First-principles data

PBEsol run on TaMn2Si in Fm-3m, neutral Ta vacancy, 32-atom cell finished: density of states N(E) averaged over approximately E_F ± 0.4 eV = 0.758 states/eV per atom, spin polarization P close to the Fermi level = -36.34 %, net spin magnetisation per cell = 12.87 μ_B, highest spin moment of any atom = 1.589 μ_B
r2SCAN run on SrNi6P2 in P4/mmm, neutral Ni vacancy (14-fold site), 36-atom cell finished: average outward relaxation of the first-neighbor shell around the defect = -0.045 Å, largest displacement of a host atom = 0.112 Å
r2SCAN run on WZ gallium monoarsenide finished: unit-cell edge length a = 3.994 Å, c-axis lattice parameter = 6.586 Å; vs measured: a = 3.989, c = 6.564 Å (powder)
r2SCAN+SOC run on (100) BaCuSeF surface in P4/nmm, tetragonal, 4.2 Å thick film (remark: doubtful: it includes the strain energy of another functional's geometry) finished: surface energy σ = 0.55 J/m2